Pt3Ru4(0001) surface [R-3m, no. 166] by r2SCAN meta-GGA → work function 5.43 eV
GePRh [Pmn21, no. 31] by r2SCAN meta-GGA → density 7.25 g/cm³, energy above competing phases 55 meV/atom, cohesive energy 4.74 eV/atom, states at Fermi level 0.20 per eV per atom
Al3N8W4 [P63/mmc, no. 194] by r2SCAN meta-GGA → density 10.73 g/cm³, energy above competing phases 95 meV/atom, cohesive energy 6.27 eV/atom, states at Fermi level 0.16 per eV per atom
GaNaOS [Cmcm, no. 63] by r2SCAN+rVV10 → energy of formation -1.56 eV per atom
Co2PaSi2 [I4/mmm, no. 139] by r2SCAN meta-GGA → volume 14.7 Å³ per atom
LiCu2PS4 [I-42m] by HSE06 hybrid DFT → computed least direct gap 2.97 eV, density 3.35 g/cm³, energy above competing phases -4 meV/atom
CeO16Th7 [Fm-3m, no. 225] by r2SCAN meta-GGA → static permittivity 22.2
O6RbTi2Y [P4/mmm, no. 123] by r2SCAN meta-GGA → bulk modulus 85 GPa
CaZn(CO3)2 [P-4n2] by an estimate of Ce³⁺'s light (PBEsol ΔSCF and a learned potential's force constants) → estimated Stokes shift of Ce³⁺ 0.18 eV, estimated width of each of Ce³⁺'s two emission bands at 300 K 186 meV
C3HfTa2 [P63mc, no. 186] by r2SCAN meta-GGA → energy of formation -0.85 eV per atom
LaN3PtTh [Imm2, no. 44] by r2SCAN meta-GGA → density 10.95 g/cm³, energy above competing phases 46 meV/atom, cohesive energy 6.28 eV/atom
AlRe4Ta3(105) surface [I4/mmm, no. 139] by r2SCAN meta-GGA → surface energy 3.48 J/m²